| Crystal | Space group | System | expt. | Functional | Remark | Result |
|---|---|---|---|---|---|---|
| TaGe | #216 | - | - | PW91 | - | D(E) averaged from about 0.2 eV below to about 0.2 eV above EF 0.821 states/eV per atom; average band velocity magnitude at EF 3.832 10⁵ m/s |
| Ba₂SnPbO₆ | #123 | at 4 GPa | - | r2SCAN | - | lattice constant a 4.176 Å; unit cell dimension c 8.366 Å; ρ 7.927 g cm⁻³; mean NN distance 2.236 Å; shortest bond length from Ba to its first coordination sphere 2.924 Å; largest Ba–ligand distance in the first coordination shell 2.987 Å |
| In2GaAs3 | P63mc | +0.5% biaxial strain in the (0001) plane | - | PET-MAD-S 1.6 (machine-learned potential) | - | V/N 27 A^3/atom |
| Ag₃Sb₃Bi₂ | #6 | at 1.5 GPa | - | LDA | - | V/N 23 A^3/atom |
| AlBNP | #187 | uniaxially strained by +1% along [112̄0] | - | PET-OMat-S+D3(BJ) (machine-learned potential) | - | strain energy per atom 1.552 meV/atom; axial stress under uniaxial loading (tensile positive) 3.571 GPa |
| CrSSe | - | nanosheet | - | MS2 | - | D(E) averaged from about 0.2 eV below to about 0.2 eV above EF 0.524 states/eV per atom; spin polarization ratio near the Fermi energy 72.39 %; maximum spin magnetic moment on a single atom 2.426 Bohr magnetons |
| AlBNAs | #187 | biaxially strained by +1% in the (0001) plane | - | LDA (VWN) | - | calculated direct gap Eg,dir 0.871 eV |
| CaCo₂Se₄ | #227 | - | - | PBEsol | - | electron band mass 0.42 mₑ |
| Si₃CGe₂ | #156 | biaxially strained by +3% in the (0001) plane | - | MACE-MPA-0 (machine-learned potential) | - | strain energy per atom 12.49 meV/atom; average in-plane stress (tensile positive) 3.718 GPa |
| TaMn2B6 | P6/mmm | - | - | MACE-MPA-0 (machine-learned potential) | - | C44 171.3 GPa |
| CuAu2AgSn4 | P2/m | - | - | PBE | - | D(E) averaged from about 0.2 eV below to about 0.2 eV above EF 0.350 states/eV per atom |
| TaTiWMo | #59 | uniaxially strained by +3% along [100] | - | PBEsol | - | D(E) averaged from about 0.2 eV below to about 0.2 eV above EF 0.977 states/eV per atom; strain energy per atom 9.203 meV/atom; axial stress under uniaxial loading (tensile positive) 6.342 GPa |
| AlCoPtNi | Pmmm | -1% uniaxial strain along [001] | - | PBE | - | magnetization M 0.4 Bohr magnetons per atom |
| Ag (elemental silver) | #166 | uniaxially strained by -3% along [11̄00] | - | PBEsol | - | D(E) averaged from about 0.2 eV below to about 0.2 eV above EF 0.274 states/eV per atom; average band velocity magnitude at EF 13.24 10⁵ m/s; axial stress under uniaxial loading (tensile positive) -3.185 GPa |
| PtPd | #221 | - | - | PBEsol | - | ρ 16.82 g cm⁻³; mean NN distance 2.684 Å; lattice constant a 3.099 Å; Pt-site bond length averaged over the 8 nearest neighbours 2.684 Å |
| bronze-phase titania | - | uniaxially strained by +3.6% along [010] | unstrained TiO2 (P42/mnm): volume = 10.39 Å³/atom (300 K, diffraction) | GFN1-xTB (tight binding) | - | V/N 11 A^3/atom |
| ZrVRe | Imma | - | - | PBEsol | - | ρ 11.01 g cm⁻³; mean NN distance 2.742 Å; lattice constant a 5.198 Å; b-axis length 5.202 Å; unit cell dimension c 7.329 Å; Zr-site bond length averaged over the 16 nearest neighbours 3.079 Å |
| ScInN2 | P4/mmm | +1% uniaxial strain along [110] | - | WC | doubtful | hole effective mass (harmonic mean over directions) 0.590 mₑ |
| Mg₃HgS₂Se₂ | #25 | - | - | PET-OMat-S (machine-learned potential) | - | ΔEf -1.0 eV per atom |
| GeSi₃O₈ | #71 | - | - | PET-OMAD-S+D3(BJ) (machine-learned potential) | - | V/N 8 A^3/atom |
| In₇AlAs₃Sb₅ | #156 | - | - | PBE | - | calculated energy band gap 0.0 eV |
| La4TeS3O4 | Cm | +0.5% biaxial strain in the (100) plane | - | PBE | - | largest S–ligand distance in the first coordination shell 2.444 Å; lattice strain perpendicular to the (100) planes -0.365 % |
| GdEuB₁₂ | #225 | - | - | PBE+U | - | magnetization M 0.0 Bohr magnetons per atom |
| Sn₃CGe₂ | #119 | - | - | LDA | - | min. optical phonon freq. at Γ (imag. as negative) 46.60 1/cm |
| HfSeS | - | sheet | - | PBEsol | - | average in-plane Young's modulus Y2D 75.75 N/m |
| Pt6BiSb | I4mm | - | - | LDA | - | calculated energy band gap 0.0 eV |
| K₅NBr₂ | #123 | - | - | PBE | - | ΔEf -0.6 eV per atom |
| BaPtSb | #187 | - | - | MACE-MPA-0 (machine-learned potential) | - | V/N 31 A^3/atom |
| Fe3Co2Ni | P4/mmm | +3% uniaxial strain along [001] | - | LDA | - | avg. transverse strain εT -1.417 % |
| YGaN2 | P3m1 | - | - | PBEsol | - | V/N 15 A^3/atom |
| Zn2CdO3 | Cmc21 | +1% biaxial strain in the (001) plane | - | PBEsol | - | calculated energy band gap 0.2 eV |
| CaZn₂P₂ | #164 | +1.5% equibiaxial strain in (112̄0), other strain components zero | - | GLLB-SC | - | hole effective mass (harmonic mean over directions) 0.259 mₑ |